Ta2AsP [P-6m2] was studied in GGA-PBEsol, where its a-axis lattice constant equals 3.324 Å, its lattice parameter c equals 6.780 Å, its ρ equals 11.97 g/cm3, its mean NN distance equals 2.538 Å, its shortest As–neighbor distance in the first coordination shell equals 2.606 Å and its maximum first-shell As–neighbour separation r_max equals 2.606 Å.
CuPt-ordered In2PAs [R3m] (+1% uniaxial strain along [0001]) was studied in GFN1-xTB (tight binding), where its cell volume per atom equals 27 Å³ per atom.
NbW2MoSe8 [Pmm2] (-2.25% biaxial strain in the (010) plane) was studied in PBE+D3(BJ), where its cell volume per atom equals 19 Å³ per atom.
Within GGA-PBEsol, CdZnO2 [Pmc2_1] (67% unlike-species pairs, Pm ordering) is found to have a cell volume per atom of 14 Å³ per atom.
Within GGA-PBE, SnSiGe2 [R3m] (-3% (0001) biaxial strain) is found to have a cell volume per atom of 25 Å³ per atom.
Within GGA-PBE, MgZn2Se3 [P3m1] is found to have a bulk modulus B of 52 GPa.
Within WC, CaPbF4 [R-3m] (-2% (0001) biaxial strain) is found to have a total energy per atom referenced to zero strain of 4.284 meV/atom and a half-trace of the in-plane stress tensor (compression negative) of -2.371 GPa.
Within PET-OMAD-S+D3(BJ) (machine-learned potential), InGaSeTe [R3m] is found to have a wavenumber of the lowest-lying optical phonon at the Brillouin zone centre (negative if imaginary) of 41.25 cm⁻¹.
Within r2SCAN+D3(BJ)-ATM, Th2Al [I4/mcm] is found to have a near-Fermi-level density of states (DOS, window half-width ≈ 0.2 eV) of 0.861 states/eV per atom.
Within r²SCAN, Li2FeTe2 [P-4m2] (remark: not the ground state) is found to have a near-Fermi-level density of states (DOS, window half-width ≈ 0.2 eV) of 0.180 states/eV per atom, a spin polarization near EF of -99.46 % and a maximum atom-resolved spin moment of 3.479 Bohr magnetons.
Ni2InSb [P2_1] (at 4 GPa) was studied in LDA, where its near-Fermi-level density of states (DOS, window half-width ≈ 0.2 eV) equals 0.462 states/eV per atom.
Within LDA, TiSnS3Se [P3m1] is found to have a wavenumber of the lowest-lying optical phonon at the Brillouin zone centre (negative if imaginary) of 32.47 cm⁻¹.
Ba2Sr2Sn3Si5 [Cm] (-3% (001) biaxial strain) was studied in GGA-PBE, where its near-Fermi-level density of states (DOS, window half-width ≈ 0.4 eV) equals 0.248 states/eV per atom, its total energy per atom referenced to zero strain equals 13.35 meV/atom and its half-trace of the in-plane stress tensor (compression negative) equals -2.289 GPa.
Within r²SCAN, GeSiO4 [I-4] (-1.2% (110) biaxial strain) is found to have an a-axis lattice constant of 4.953 Å, a lattice parameter c of 7.370 Å, a ρ of 3.026 g/cm3, a mean NN distance of 1.640 Å, a shortest Si–neighbor distance in the first coordination shell of 1.621 Å and a maximum first-shell Si–neighbour separation r_max of 1.621 Å.
Within GGA-PBEsol, tetragonal perovskite SrRuO3 [I4/mcm] (+0.5% (110) biaxial strain) is found to have a cell volume per atom of 12 Å³ per atom. In the lab, unstrained SrRuO3 (Pnma) shows a volume of 12.08 Å³/atom (diffraction).
Within MS2, Ge4SSe2Te [Pm] (remark: doubtful: it includes the strain energy of another functional's geometry) is found to have a formation energy per atom of -0.1 eV per atom.
Within GGA-PBEsol, C5Si3 [P3m1] is found to have a ρ of 3.305 g/cm3, a mean NN distance of 1.732 Å, an a-axis lattice constant of 2.648 Å, a lattice parameter c of 11.94 Å and an average of the 4 shortest interatomic distances from the C site of 1.640 Å.
Within SevenNet-0 (machine-learned potential), MgLaInO4 [I4mm] (remark: without LO-TO splitting) is found to have a highest-frequency Γ mode without LO–TO splitting of 732 cm⁻¹.
Within HSE, WMoS2Te2 [P-6m2] (+0.8% (10-10) biaxial strain) (remark: doubtful: the step to a band edge, which was taken from another method's bands, may not hold here) is found to have a computed bandgap of 0.0 eV.
Ge5SiN8 [I-4] (+1% (001) biaxial strain) was studied in PET-OMat-S (machine-learned potential), where its cell volume per atom equals 11 Å³ per atom.
Sc3InN4 [C2/m] was studied in SCAN, where its computed direct band gap equals 1.794 eV.
skutterudite CoSb3 (uniaxial strain ε = +0.5% along [111]) was studied in GGA-PBE, where its total energy per atom referenced to zero strain equals 0.217 meV/atom and its axial stress under uniaxial loading (tensile positive) equals 0.623 GPa.
orthorhombic BaF2 [Pnma] was studied in r²SCAN, where its effective mass of electrons equals 0.77 m₀.
Within r2SCAN+rVV10, TaGe2 [I4/mmm] is found to have a near-Fermi-level density of states (DOS, window half-width ≈ 0.2 eV) of 0.259 states/eV per atom and a Fermi velocity averaged over the Fermi surface of 8.452 10⁵ m/s.
Within GGA-PBE, Y2GeSiO7 [Cm] (uniaxial strain ε = -0.5% along [001]) is found to have a maximum first-shell Si–neighbour separation r_max of 1.657 Å and an average Poisson strain of 0.169 %.
Within MACE-MPA-0 (machine-learned potential), CsInHf2O6 [P4/mmm] (at 3 GPa) is found to have a cell volume per atom of 14 Å³ per atom.
romarchite (SnO) was studied in LDA, where its near-Fermi-level density of states (DOS, window half-width ≈ 0.4 eV) equals 0.055 states/eV per atom.
A two-dimensional (2D) nanosheet of GaSe (fixed GaS cell) was studied in PBEsol+D3(BJ), where its CBM depth below vacuum equals 3.6 eV.
HfNbN2 [P4/mmm] was studied in GGA-PBEsol, where its ρ equals 11.37 g/cm3, its mean NN distance equals 2.218 Å, its a-axis lattice constant equals 3.137 Å, its lattice parameter c equals 4.444 Å and its average of the 6 shortest interatomic distances from the Nb site equals 2.219 Å.
Within rev-vdW-DF2, PbZnSe2 [P-6m2] is found to have a formation energy per atom of -0.4 eV per atom.
dhcp La [P63/mmc] was studied in LDA, where its near-Fermi-level density of states (DOS, window half-width ≈ 0.2 eV) equals 1.558 states/eV per atom.
WMoO6 [P2_1] (-3% (001) biaxial strain) was studied in r²SCAN (remark: doubtful), where its directionally averaged hole effective mass (harmonic mean) equals 1.605 m₀.